1. ordered Ga$_{1.5}$Al$_{0.5}$O$_{3}$ (space group R3), Sn-for-Ga substitution (SnGa) (site 3 of 3), 16.7% Sn-doped: PBE+D3 calculated widest gap near the Fermi level 2.043 eV, calculated gap between filled and empty levels 0.000 eV; vs experiment: Ga1.5Al0.5O3 (alloy, monoclinic beta, C2/m): band gap 5.15 eV (film, XPS energy loss onset)
2. WSiC$_{2}$ (space group P6$_{3}$mc): SevenNet-l3i5 (machine-learned potential) lowest optical phonon at the zone centre (negative if imaginary) 55.24 cm⁻¹
3. HfMoN$_{2}$(11-20) surface (space group P-6m2), film 7.3 angstroms in thickness: DFT (PBEsol) density of states within about 0.2 eV of the Fermi level 0.545 states/eV per atom
4. HfTiSi$_{2}$Te$_{8}$, nanosheet: r2SCAN meta-GGA electron affinity 4.1 eV